{"formula": "Li2CO3", "sg": "P63/mcm", "observed": "Li2CO3 (C2/c): optical gap 7.5 eV (roughly, between 7.1 and 7.6 eV by the onset's assumed shape, at 295 K, by reflection electron energy loss spectroscopy)", "xc": "hybrid DFT (HSE06)", "computed min. direct gap [eV]": 6.32}
{"formula": "Fe3MgMn2O8", "sg": "Cm, #8", "xc": "r²SCAN+U", "computed min. direct gap [eV]": 1.04}
{"formula": "GeHg2Se4", "sg": "I-4, #82", "observed": "optical gap 1.17 eV (at an unstated temperature, by diffuse reflectance)", "xc": "hybrid DFT (HSE06)", "computed min. direct gap [eV]": 1.26}
{"formula": "HgBeF4", "sg": "I41/amd", "xc": "hybrid DFT (HSE06)", "computed min. direct gap [eV]": 5.25}
{"formula": "BiNaSr", "sg": "F-43m, #216", "xc": "hybrid DFT (HSE06)", "computed min. direct gap [eV]": 1.51}
{"formula": "Br2·H2O", "sg": "Cmcm, #63", "xc": "hybrid DFT (HSE06)", "computed min. direct gap [eV]": 3.20}
{"formula": "BaO7S2", "sg": "Cc, #9", "xc": "hybrid DFT (HSE06)", "computed min. direct gap [eV]": 7.34, "density [g/cm³]": 3.61, "ΔE vs. competing phases [meV atom⁻¹]": 37}
{"formula": "Au2BaS4Si", "sg": "I-42m, #121", "xc": "hybrid DFT (HSE06)", "computed min. direct gap [eV]": 1.78, "density [g/cm³]": 6.23, "ΔE vs. competing phases [meV atom⁻¹]": 123}
{"formula": "CKN", "sg": "Cc, #9", "xc": "DFT (r2SCAN)", "computed min. direct gap [eV]": 5.71}
{"formula": "TlPdF3", "sg": "Pm-3m", "xc": "hybrid DFT (HSE06)", "computed min. direct gap [eV]": 3.59}
{"formula": "CrLa2O5", "sg": "Pnma, #62", "xc": "r²SCAN+U", "computed min. direct gap [eV]": 1.68}
{"formula": "Ag5Fe3Ga2S10", "sg": "Pm, #6", "xc": "DFT (r2SCAN)", "computed min. direct gap [eV]": 0.84}